Calculated properties

When MnPd3Ag4 in Immm (FM spin arrangement) is calculated with PBEsol, the cell volume per atom is 15.5 A^3/atom. We ran r2SCAN on Pt3Sn in Pmmn and found that its cell volume per atom is 16.4 A^3/atom. When Pt3Sn (Pm-3m) is measured, the volume is 16.00 Å³/atom (diffraction). When Zn5HgSe3Te3 in P3m1 (same cell size and shape as Cd5HgSe3Te3) is calculated with PBEsol, the mean distance to the closest neighbouring atom is 2.658 angstrom and the ⟨d⟩ from the Zn site to its 4 NNs is 2.713 angstrom. We ran rVV10 on C14H24N2NiO15P4 in C2/c (at 1.5 GPa) and found that its lowest ω_opt(Γ) (< 0 if imaginary) is 51.07 cm⁻¹. We ran mBJ on Ba3HfTiMnO9 in P3m1 and found that its mh* (harmonic average over directions) is 1.433 m0 and its maximum spin magnetic moment on a single atom is 2.525 μB. We ran PBEsol on HfZrMoTiO8 in P222 and found that its magnetic moment is 0.17 Bohr magnetons per atom. When Na6Fe2O5 in Cm is calculated with PBEsol, the maximum spin magnetic moment on a single atom is 2.924 μB. We ran r²SCAN+D3(BJ) on V2Pt3S4Se6 in P3m1 ((0001) plane strained biaxially by -0.75%) and found that its cell volume per atom is 20.0 A^3/atom. When ordered Na0.5Li0.5VSe1.5S0.5 in C2/m (+3% (001) biaxial strain, out-of-plane dimension fixed) is calculated with r²SCAN+D3(BJ), the mh* (harmonic average over directions) is 1.246 m0, the strain energy is 15.90 meV atom⁻¹ and the mean in-plane stress σ∥ (positive = tensile) is 4.672 GPa. When Fe6InGaB in P-6 (FM spin arrangement) is calculated with PBEsol, the DOS near EF (about ±0.2 eV) is 0.753 states/eV per atom, the spin polarization near the Fermi level is -42.11 % and the maximum spin magnetic moment on a single atom is 2.367 μB. We ran HSE06 on orthorhombic strontium molybdate(IV) ((001) plane strained biaxially by +1.6%) and found that its computed band-gap energy is 0.00 eV. We ran HISS on Ta2TiMoSi4 in Pmm2 (uniaxial [010] strain of -1%) and found that its cell volume per atom is 15.0 A^3/atom. When bismuth sulfide (Bi2S3) in Pccn is calculated with revTPSS, the electron effective mass is 0.34 m0. When Bi2S3 (Pnma) is measured, the electron mass is 0.76 m_e (polycrystal, 3.4e+19 carriers per cm³, 295 K). We ran HSE06 on CdSbP in R3m and found that its computed band-gap energy is 0.00 eV. We ran r2SCAN on ordered Mg1.5Zn0.5Hf2Co3 in Pm and found that its DOS near EF (about ±0.4 eV) is 0.777 states/eV per atom. When Ti4O5 in I4/m (+1% uniaxial strain along [001]) is calculated with r2SCAN, the average strain perpendicular to the loading direction is -0.200 %. We ran PBEsol on La2Pt3Ag3 in Amm2 and found that its cell volume per atom is 20.5 A^3/atom. When Ag3InP2O8 in C2/m ((001) plane strained biaxially by +1.5%) is calculated with HSE06, the cell volume per atom is 12.9 A^3/atom. When Pt2Cu3Au3 in P2/m (P2/m ordered phase, 53% dissimilar pairs) is calculated with r2SCAN, the enthalpy of formation is -0.04 eV per atom. We ran LAK on ordered BaZnGe0.5Sn0.5 in P-6m2 (remark: doubtful: it includes the strain energy of another functional's geometry) and found that its enthalpy of formation is -0.52 eV per atom. We ran HSE12s on Ba2PdS in P4/mmm (remark: doubtful: it includes the strain energy of another functional's geometry) and found that its ΔE vs. R-3m order is -4.783 meV atom⁻¹. We ran PBEsol on CsTlMnCl4Br2 in I-4m2 and found that its computed band-gap energy is 0.80 eV. When Hg2Zn4SSe5 in Cm is calculated with PET-MAD-S 1.6 (machine-learned potential), the arithmetic mean of the Voigt and Reuss shear moduli is 23.14 GPa, the E_VRH is 61.13 GPa, the isotropic Poisson ratio (VRH) is 0.321, the polycrystalline longitudinal sound velocity is 3.763 km s⁻¹, the polycrystalline transverse sound velocity is 1.932 km s⁻¹ and the Debye temperature (elastic) is 222.3 K. We ran PBEsol on Pt in Fm-3m (-1.2% uniaxial strain along [001]) and found that its DOS near EF (about ±0.2 eV) is 1.817 states/eV per atom, its average Fermi velocity is 4.222 10⁵ m/s, its strain energy is 0.682 meV atom⁻¹ and its uniaxial stress (tension positive) is -1.476 GPa. When Ir3Se2Te4 in C2/m (+1.5% uniaxial strain along [100]) is calculated with PBEsol, the cell volume per atom is 22.1 A^3/atom. We ran HISS on Nb7Ru in Im-3m and found that its lowest ω_opt(Γ) (< 0 if imaginary) is 94.10 cm⁻¹. We ran SevenNet-0 (machine-learned potential) on CoCr2SnO6 in R3 and found that its bulk elastic modulus is 172 GPa. We ran WC on Ca3SeO6 in R-3 and found that its computed band-gap energy is 2.22 eV. When Zr3CrIn2C2 in P3m1 is calculated with AM05 (remark: doubtful: it includes the strain energy of another functional's geometry), the enthalpy of formation is -0.51 eV per atom. We ran rVV10 on C8H6S2 in P21/c (remark: without LO-TO splitting) and found that its highest Γ-point phonon frequency is 3164 cm⁻¹. We ran PET-MAD-S 1.6 (machine-learned potential) on Hf3TiC3N in Amm2 (remark: without LO-TO splitting) and found that its highest Γ-point phonon frequency is 712 cm⁻¹. We ran LDA on MnAl in P4/mmm and found that its magnetic moment is 1.03 Bohr magnetons per atom.